Simulation summary

Task: estimate the LAK result for BaFeRuO6 (P312).
Answer: maximum spin magnetic moment on a single atom 2.787 μB and E_mix (ref. BaRu2O6 and BaFe2O6, both P-31m) -28.93 meV/atom

Q: What does r²SCAN give for Sr2MnO2Cl2 (I4/mmm)?
A: The maximum spin magnetic moment on a single atom is 4.234 μB.

Task: estimate the r²SCAN result for CoWF6 (R-3) (constrained to the MnWF6 lattice) (remark: doubtful: it relaxed to a cell whose proportions differ from the given one's by over 8%).
Answer: maximum spin magnetic moment on a single atom 2.653 μB

Q: What does HSE06 give for LuFeO3 (R-3c)?
A: The maximum spin magnetic moment on a single atom is 4.187 μB.
In experiments on LuFeO3 (P63cm), the ordered moment is 2.84 μB (for Fe, at 6 K, by neutron diffraction, on a bulk sol-gel sample).